DFT results

wurtzite InAs (P63mc) by AM05 -> V/N 28.9 Å³/atom [lab value: InAs (F-43m): volume = 27.79 Å³/atom (diffraction)]
t-HfO2, at 12 GPa by r²SCAN -> lowest optical-branch frequency at the BZ center (negative for an imaginary mode) 119.5 cm^-1